DFT results

compound  symmetry  theory  ΔH_f [eV per atom]  measured
Be3Mn3S2O12  Ia-3d, no. 230  r²SCAN+U  -1.87  -
BaH(BH4)  Pmmn, no. 59  r2SCAN  -0.52  -
KAuI4  P21/c  optB86b-vdW  -0.53  -
GeIr2Se4  C2/m, no. 12  r2SCAN  -0.22  -
NaMo3Se3 (sodium molybdenum selenide)  P6_3/m, no. 176  r2SCAN  -0.76  -
K4BeSb2 (potassium beryllium antimonide)  R-3m, no. 166  r²SCAN+rVV10  -0.48  -
Sn2OF5  C2/m, no. 12  PBE  -2.26  -
GdScRu6C2 (gadolinium scandium ruthenium carbide)  Fm-3m, no. 225  r2SCAN  -0.23  -
CsAgO  Cmcm  r2SCAN  -0.83  -
intermetallic MnCoIr2  P4/mmm, no. 123  r2SCAN  -0.16  -
K2BaGeS4  Cc, no. 9  PBE  -1.22  -
TiMoGe  Pnma  r2SCAN  -0.51  -
SrRhF8  P-1  r2SCAN  -2.21  -
KW2N3  R3m  r2SCAN  -0.54  -
Tl2ThF6 (thallium thorium fluoride)  P-62m, no. 189  r²SCAN+rVV10  -3.37  -
TlTe  P63/mmc  r²SCAN+rVV10  -0.21  TlTe (I4/mcm): formation enthalpy = -45 kJ/mol, or -0.233 eV per atom (at 298 K, by electromotive force measurements)